With SCAN, we obtain for ordered Ge0.375Si0.625 (Cmm2, orthorhombic) a calculated lowest direct band-gap energy E_dir of 0.602 eV.
With WC, we obtain for Zn3S2Se (Cm) (-1.6% uniaxial strain along [100]) a calculated lowest direct band-gap energy E_dir of 1.640 eV.
With PBE0@PBE, we obtain for ordered Cd0.25Zn0.75Te (P3m1, trigonal) (+2.4% isotropic strain within the (0001) plane) a calculated lowest direct band-gap energy E_dir of 2.446 eV.
Calculations on zirconium(IV) silicate (ZrSiO4) (F-43m, cubic) with DFT-PBEsol yield a calculated lowest direct band-gap energy E_dir of 5.021 eV.
With DFT (LDA), we obtain for a freestanding sheet of stannous iodide (SnI2) a calculated lowest direct band-gap energy E_dir of 2.329 eV.
Calculations on 24R-SiC (R3m) (+1.5% uniaxial strain along [0001], other dimensions held) with DFT-PBEsol yield a calculated lowest direct band-gap energy E_dir of 2.732 eV. As measured, unstrained SiC (cubic, F-43m) has a smallest direct gap of 6.0 eV (300 K).
Calculations on hexagonal diamond Si (P63/mmc) (+1.5% biaxial strain in the (0001) plane) with DFT-PBEsol yield a calculated lowest direct band-gap energy E_dir of 0.708 eV. When unstrained Si (Fd-3m) is measured, the smallest direct gap is 3.4 eV (298 K, at Γ).
Calculations on wurtzite Si0.5Ge0.5 (P63mc, hexagonal) (under uniaxial strain of +1% in the [1-100] direction) with GW (G₀W₀@PBEsol) yield a calculated lowest direct band-gap energy E_dir of 0.806 eV.
Calculations on Ga3P2As (P3m1, trigonal) with r2SCAN0 yield a calculated lowest direct band-gap energy E_dir of 3.083 eV.
With HSE06@PBE, we obtain for GeSi2N4 (P21/m, monoclinic) (-3% isotropic strain within the (001) plane) a calculated lowest direct band-gap energy E_dir of 5.444 eV.
Calculations on YSc2GaN4 (R-3m, rhombohedral) with hybrid DFT (HSE06) yield a calculated lowest direct band-gap energy E_dir of 2.530 eV.
With HSEsol, we obtain for TiSi2O6 (C2, monoclinic) a calculated lowest direct band-gap energy E_dir of 6.111 eV.
With HSE03, we obtain for ScIn2AlO6 (R3, rhombohedral) a calculated lowest direct band-gap energy E_dir of 4.119 eV.
Calculations on CdZnSnO4 (Pmc21, orthorhombic) (at 8 GPa) with DFT-PBE yield a calculated lowest direct band-gap energy E_dir of 0.859 eV.
Calculations on Sn2ZrTiO6 (Pmm2) with rVV10 yield a calculated lowest direct band-gap energy E_dir of 1.569 eV.
Calculations on a freestanding sheet of silicon monophosphide (SiP) (in-plane ε_xx = ε_yy = +1%) with HSE06@PBE yield a calculated lowest direct band-gap energy E_dir of 2.493 eV.
With hybrid DFT (HSE06), we obtain for Tl2AuInCl6 (P-3m1) a calculated lowest direct band-gap energy E_dir of 3.528 eV.
Calculations on ordered AuInSe0.5S1.5 (C2, monoclinic) with DFT-PBEsol yield a calculated lowest direct band-gap energy E_dir of 1.042 eV.
Calculations on corundum-type indium sesquioxide (R-3c, rhombohedral) with HSE06@PBE yield a calculated lowest direct band-gap energy E_dir of 2.640 eV. In the lab, In2O3 (Ia-3) shows a band gap of 2.7 eV.
Calculations on ordered Ba0.5Sr0.5TiO3 (Amm2, orthorhombic) (fixed BaCaTi2O6 cell) with DFT (r2SCAN) yield a calculated lowest direct band-gap energy E_dir of 2.621 eV. When Ba0.5Sr0.5TiO3 (alloy, Pm-3m) is measured, the smallest direct gap is 3.96 eV (film, optical transmittance).
With HSE06@PBE, we obtain for ordered InGa0.5Al0.5O3 (Cm, monoclinic) (under uniaxial strain of +0.8% in the [010] direction) a calculated lowest direct band-gap energy E_dir of 3.245 eV.
With HSE06@PBE, we obtain for caesium magnesium bromide (CsMgBr3) (P63/mmc, hexagonal) a calculated lowest direct band-gap energy E_dir of 5.412 eV.
With hybrid DFT (HSE06), we obtain for Ca2Zn3Se2Te3 (R3m) a calculated lowest direct band-gap energy E_dir of 1.369 eV.
With HSE06@PBE, we obtain for KNa2PS4 (I-42m, tetragonal) a calculated lowest direct band-gap energy E_dir of 3.771 eV.